* cristobalite-type BAsO4 (I-4), at 10 GPa: DFT-LDA m_h* (harmonic average over directions) 2.524 m₀
* MoGe (#187): DFT (PBEsol) electron-phonon resistivity at 300 K 14 μΩ·cm
* bcc Ta: DFT (PBEsol) bulk modulus B 211 GPa [experimental value: bulk modulus 200 GPa]
* Ti₂Mo₂CN (#119): MACE-MPA-0 (machine-learned potential) G_H 84.40 GPa, Young's modulus (Voigt–Reuss–Hill average) 215.8 GPa, single-crystal elastic constant C11 417.9 GPa, single-crystal elastic constant C12 157.5 GPa, single-crystal elastic constant C13 107.7 GPa, single-crystal elastic constant C33 137.6 GPa